r2SCAN run on CoIrMg (space group Imma), 193Ir Mössbauer spectroscopy finished: iridium isomer shift referenced to metallic iridium = 1.25 mm/s
r2SCAN+rVV10 run on C6H4N10S2Zn (space group C2/c) finished: volume per atom = 12.5 Å³/atom; vs lab value: volume 13.01 Å³/atom (173 K, diffraction)
r2SCAN run on LaCu3Zn2 (space group Cmmm) finished: hyperbolic bandwidth = 0.00 eV, average interband ε₂ between 800 and 2500 nm = 51
r2SCAN+rVV10 run on Sb (space group Pm-3m) finished: Re(ε) at 633 nm = -41, imaginary permittivity ε″ at 633 nm = 9.5
r2SCAN+U run on AcCrOsO6 (space group P312) finished: Cr 3d contribution to N(E_F) in states per eV per Cr atom = 0.059, Ac 6d contribution to N(E_F) in states per eV per Ac atom = 0.012, Ac 5f contribution to N(E_F) in states per eV per Ac atom = 0.006, Os 5d contribution to N(E_F) in states per eV per Os atom = 0.30, O 2p contribution to N(E_F) in states per eV per O atom = 0.052
r2SCAN run on LaRu (space group Pnma) finished: La 5d contribution to N(E_F) in states per eV per La atom = 0.48, La 4f contribution to N(E_F) in states per eV per La atom = 0.037, Ru 4d contribution to N(E_F) in states per eV per Ru atom = 0.38
r2SCAN run on Au5Cs7H2 (space group Immm) finished: mean atoms-in-molecules (AIM) basin volume for Cs = 39.4 Å^3, mean atoms-in-molecules (AIM) basin volume for Au = 46.6 Å^3, mean atoms-in-molecules (AIM) basin volume for H = 10.2 Å^3
r2SCAN run on ErRh3Si2 (space group P6/mmm) finished: average interband ε₂ between 800 and 2500 nm = 31
r2SCAN run on AsB2Ta5 (space group I4/mcm) (remark: metallic, and in good metals electrons carry most of the heat) finished: K/G = 1.52, longitudinal sound velocity = 5.69 km/s, transverse wave speed c_T = 3.37 km/s, mean acoustic wave velocity = 3.74 km/s, characteristic Debye temperature Θ = 461 K, minimum lattice thermal conductivity = 1.2 W/(m·K)
r2SCAN run on O2Pb (space group I41/amd) finished: conduction-band effective mass parallel to the ab plane = 0.26 m_e, conduction-band effective mass along c = 0.16 m_e
r2SCAN+rVV10 shifted to the HSE06 gap run on LaZn3As3 (space group P63/m) finished: index of refraction at 589 nm for light polarized perpendicular to the c-axis = 3.96, refractive index along the c axis at 589 nm = 4.41
r2SCAN+rVV10 shifted to the HSE06 gap run on C15H17N3O2S (space group P-1) finished: refractive index for 589 nm light polarised at an angle of 16° to the a-axis = 1.66, n(589 nm) at 40° from the b axis = 2.13, refractive index at 589 nm at 35° to the c axis = 3.41
r2SCAN+U run on Ca2O6TiV (space group P21/m) finished: net magnetization = 0.00 μB per atom
r2SCAN run on AlO4Ta (space group Pnc2) finished: atomization energy per atom with SOC = 6.91 eV per atom
r2SCAN run on In5Pt (space group I4/mcm) finished: plasma energy ħω_p = 4.31 eV, RMS Fermi velocity = 9.51 ×10⁵ m/s, interconnect figure of merit ρλ = 26.7 ×10⁻¹⁶ Ω m², minimum plasma frequency = 3.31 eV, largest principal plasma frequency = 5.83 eV, product of bulk resistivity and mean free path (ρ_0λ) along the optimal axis = 16.0 ×10⁻¹⁶ Ω m²
r2SCAN run on NiRh5V2 (space group I4/mmm) finished: ΔH_f = -0.36 eV per atom